- Cs₆KNaS₄ (space group I4̄2m, #121): BEEF-vdW mean atomic volume 43.7 Å³/atom
- PdNiCuIn₂ (space group P3m1, #156): PBEsol mean atomic volume 16.6 Å³/atom
- Ca₆SO₂Cl₆ (space group P3̄1m, #162): PBEsol+D3 mean atomic volume 21.4 Å³/atom
- MnFe₁₁Ir₄ (space group Pm3̄m, #221): r²SCAN mean atomic volume 12.9 Å³/atom
- Pb₂SnS₃ (space group Immm, #71): r²SCAN mean atomic volume 26.0 Å³/atom
- Cs₂GeCl₃Br (space group Fmm2, #42): PBEsol mean atomic volume 33.9 Å³/atom
- Sc6Ir5 (space group Immm): r²SCAN mean atomic volume 17.8 Å³/atom
- Sc₂Se (space group Pnma, #62): PBEsol mean atomic volume 19.7 Å³/atom
- BaSr₃Mg₂Si₄O₁₄ (space group Cm, #8): r²SCAN mean atomic volume 14.2 Å³/atom
- PbAt₂ (space group R3̄m, #166): rev-vdW-DF2 mean atomic volume 44.8 Å³/atom
- TaVGe (space group Imma, #74): PBEsol mean atomic volume 14.7 Å³/atom
- VPtSe₄ (space group C2/m, #12): rVV10 mean atomic volume 21.8 Å³/atom
- LiCu2AgZrSe4 (space group P-42m): HSE06 mean atomic volume 23.6 Å³/atom
- ZrSb (space group Cmcm): r²SCAN mean atomic volume 23.8 Å³/atom
- rhombohedral lanthanum gallate: PBEsol mean atomic volume 11.7 Å³/atom; vs experiment: volume = 11.91 Å³/atom (diffraction)
- V₂Al₂B (space group Amm2, #38): r²SCAN mean atomic volume 13.3 Å³/atom
- Y₆P₂SbAs₃ (space group Cm, #8): HSE06 mean atomic volume 24.7 Å³/atom
- V2Fe3Si (space group P63/mmc): MACE-MPA-0 (machine-learned potential) mean atomic volume 11.9 Å³/atom
- Cu₃AlTe₄ (space group I4̄2m, #121): BEEF-vdW mean atomic volume 27.6 Å³/atom
- CaAuAgIn (space group F4̄3m, #216): SG4 mean atomic volume 20.6 Å³/atom
- Ba2Ca7Se3Te6 (space group Cm): LDA mean atomic volume 30.3 Å³/atom
- YPt2Sn (space group P63/mmc): r²SCAN mean atomic volume 20.2 Å³/atom
- La₄AlIn₃Se₈ (space group Cm, #8): PBEsol mean atomic volume 25.2 Å³/atom
- Mg₂Pd₆B (space group Fm3̄m, #225): r²SCAN mean atomic volume 14.5 Å³/atom